Crystal & Symmetry & System & Theory & Remark & Result & measured \\
\hline
HfMoCN & P3m1 & -2.4% biaxial strain in the (0001) plane & MACE-MPA-0 (machine-learned potential) & - & strain energy 20.39 meV per atom; average in-plane normal stress (+ tensile, − compressive) -12.54 GPa & - \\
SiGe & Cm, #8 & -0.8% strain applied along the [010] axis & DFT (PBE) & - & calculated band-gap energy 0.44 eV & Si0.5Ge0.5 (alloy, amorphous): optical gap 1.43 eV (film, hydrogenated a-Si,Ge:H, about 50 at.% Ge, magnetron sputtered, Tauc plot) \\
LiAgCl2 & R-3m, #166 & -0.8% strain applied along the [1-100] axis & DFT (PBEsol) & without LO-TO splitting & maximum zone-center phonon frequency (no LO-TO splitting) 277 cm-1 & - \\
Zr2TiMoN4 & I-4m2, #119 & - & DFT (PBEsol) & - & lowest optical phonon frequency at Γ (imaginary shown as negative) -76.41 cm-1 & - \\
HgZn3S4 & P-4m2, #115 & (001) in-plane biaxial strain of +1.2% & DFT (PBEsol) & - & average volume per atom 20.8 Å^3/atom & - \\
beta-pyrochlore RbOs2O6 & - & (001) plane strained biaxially by -2.25%, remaining dimensions unchanged & DFT (PBEsol) & - & mean NN distance 2.021 Å; minimum first-shell distance around O 1.890 Å; distance from O to its farthest first-shell neighbor 1.897 Å & - \\
L1₀-ordered AuAg & - & (100) in-plane biaxial strain of +1% & DFT (PBE) & - & DOS within ~0.2 eV of E_F 0.252 states/eV per atom; average Fermi velocity 11.38 10⁵ m/s; strain energy 1.970 meV per atom; average in-plane normal stress (+ tensile, − compressive) 1.814 GPa & - \\
Hf5CuSn3 & P63/mcm, #193 & +2.4% strain applied along the [0001] axis & DFT (PBEsol) & - & DOS within ~0.4 eV of E_F 0.729 states/eV per atom; strain energy 7.157 meV per atom; applied uniaxial stress (σ > 0 for tension) 4.808 GPa & - \\
La2CrNiO6 & R-3 & - & r2SCAN+rVV10 & - & DOS within ~0.2 eV of E_F 0.522 states/eV per atom; DOS spin polarization near E_F 100 %; largest on-site spin moment 2.339 μB & - \\
BiSbTe3 & - & free-standing 2D crystal & HSE06@PBE & doubtful & VBM depth below vacuum 5.16 eV & - \\
Ba2AlTaSe6 & P4/mmm, #123 & - & DFT (PBE) & - & average volume per atom 26.9 Å^3/atom & - \\
CsCl-type silver chloride & - & - & PBE+D2 & doubtful: it includes the strain energy of another functional's geometry & enthalpy of formation -0.38 eV per atom & AgCl (cubic, Fm-3m): formation enthalpy -127 kJ/mol, or -0.6581 eV/atom (298 K) \\
GeSb2STe3 & - & free-standing 2D crystal, uniaxial Δa/a_0 = -0.8%, with a the shortest lattice vector & DFT (PBEsol) & doubtful & electron affinity (EA) 4.20 eV & - \\
thallium(I) oxide (Tl2O) & - & free-standing 2D crystal & DFT (r2SCAN) & - & a 3.524 Å; mean NN distance 2.540 Å; thickness between the outermost atoms 3.041 Å; minimum first-shell distance around Tl 2.540 Å; distance from Tl to its farthest first-shell neighbor 2.540 Å & - \\
Hf5CN4 & R-3m & -1% uniaxial strain along [0001] & DFT (PBEsol) & - & average volume per atom 11.5 Å^3/atom & - \\
rock salt strontium telluride & - & +1.2% strain applied along the [001] axis & GW (G0W0@PBE) & - & calculated band-gap energy 2.96 eV & unstrained SrTe (Fm-3m): smallest direct gap 3.6 eV (optical spectroscopy) \\
CdSn5O6 & P4mm, #99 & - & DFT (PBE) & doubtful: it includes the strain energy of another functional's geometry & enthalpy of formation -1.06 eV per atom & - \\
L10 NiFe & - & (001) in-plane biaxial strain of +1% & DFT (PBE) & - & lowest optical phonon frequency at Γ (imaginary shown as negative) 201.5 cm-1 & - \\
KBiO2 & R-3m & - & HSE06@PBE & - & calculated band-gap energy 1.88 eV & - \\
Fe2Co4InAl & R-3m, #166 & (0001) plane strained biaxially by +3.6%, remaining dimensions unchanged & DFT (LDA) & doubtful & DOS within ~0.2 eV of E_F 0.434 states/eV per atom; DOS spin polarization near E_F -3.85 % & - \\
Ge2SiN4 & Cc, #9 & under an applied pressure of 4 GPa & PBE+D3(BJ) & - & CBM effective mass 0.32 m_0 & - \\
hafnium oxide (HfO2) & Pbca, #61 & - & DFT (PBE) & - & calculated minimum direct band gap 3.988 eV & HfO2 (phase not stated): smallest direct gap 5.9 eV \\
ZrSiO4 & I-4m2 & - & DFT (PBEsol) & - & lowest optical phonon frequency at Γ (imaginary shown as negative) 162.2 cm-1; relative permittivity ε_r (electronic contribution, averaged over directions) 4.126 & ZrSiO4 (phase not stated): electronic permittivity 3.8 (refractive index squared) \\
ZrNbMn & Imma, #74 & - & SevenNet-0 (machine-learned potential) & doubtful: it relaxed to a cell whose proportions differ from the given one's by over 8% & lowest optical phonon frequency at Γ (imaginary shown as negative) -38.50 cm-1 & - \\
ferric oxide (Fe2O3) & R-3c, #167 & -3% strain applied along the [0001] axis & rigid-ion Morse (force field) & - & average volume per atom 9.4 Å^3/atom & unstrained Fe2O3 (R-3c): volume 10.06 Å³/atom (diffraction) \\
NiCu2AuSn2 & I4mm, #107 & - & PET-OMat-S (machine-learned potential) & - & lowest optical phonon frequency at Γ (imaginary shown as negative) 62.63 cm-1 & - \\
nickel (Ni) & - & - & DFT (LDA) & - & elastic modulus C12 213.3 GPa; elastic modulus C44 156.7 GPa; largest on-site spin moment 0.618 μB; Poisson's ratio from the Hill-averaged bulk and shear moduli 0.310; longitudinal sound speed in the polycrystalline material 6.508 km/s; transverse sound velocity v_t of the polycrystalline aggregate 3.415 km/s & C12 147.3 GPa (single crystal, 293 K, adiabatic), C44 131.7 GPa (0 K), ordered moment 0.6 μB (for Ni, reduced to saturation at 0 K), Poisson's ratio 0.31 (fcc), longitudinal speed of sound 6.04 km/s (polycrystal, 295 K), transverse speed of sound 3.13 km/s (polycrystal) \\
B1 gallium arsenide & - & - & DFT (PBEsol) & - & average volume per atom 18.8 Å^3/atom & GaAs (F-43m): volume 22.59 Å³/atom (diffraction) \\
Hf4WC5 & R-3m, #166 & +2.4% strain applied along the [0001] axis & PET-MAD-S 1.6 (machine-learned potential) & - & average volume per atom 12.1 Å^3/atom & - \\
CSi3 & R3m, #160 & - & DFT (PBEsol) & - & mass density 2.793 g/cm^3; mean NN distance 2.015 Å; a 3.330 Å; unit-cell edge length c 17.88 Å; ⟨d_NN⟩ (C site, 4-fold coordination) 1.976 Å & - \\
InGa3Al2P6 & P-4m2 & - & DFT (LDA) & - & calculated band-gap energy 1.28 eV & - \\
MnFeCo6 & P4/mmm & -0.8% biaxial strain in the (110) plane & MEAM (force field) & - & strain energy 1.542 meV per atom; average in-plane normal stress (+ tensile, − compressive) -2.760 GPa & - \\